tetragonal HfSiTe (P4/nmm) was studied in r2SCAN+D4, where its average volume per atom equals 22.4 A^3/atom. As measured, HfSiTe (P4/nmm) has a volume of 21.84 Å³/atom (diffraction).
orthorhombic WTeSe (Pnnm) was studied in r2SCAN+rVV10, where its average volume per atom equals 23.2 A^3/atom.
Within r2SCAN+rVV10, trigonal LiTlO2 (P-3m1) is found to have an average volume per atom of 12.2 A^3/atom.
Within r2SCANh, orthorhombic Hf3O3N2 (Cmcm) is found to have an average volume per atom of 13.9 A^3/atom.
orthorhombic Al5As3Se3 (Pmc2_1) was studied in r2SCAN+rVV10, where its average volume per atom equals 23.9 A^3/atom.
Within r2SCAN meta-GGA, AgAu5 (R32) is found to have an average volume per atom of 17.5 A^3/atom.
orthorhombic Bi2Ge2S5 (Pnma) was studied in r2SCAN meta-GGA, where its average volume per atom equals 24.4 A^3/atom.
Within r2SCAN+rVV10, tetragonal CuIn2PSe2 (I-4m2) is found to have an average volume per atom of 24.6 A^3/atom.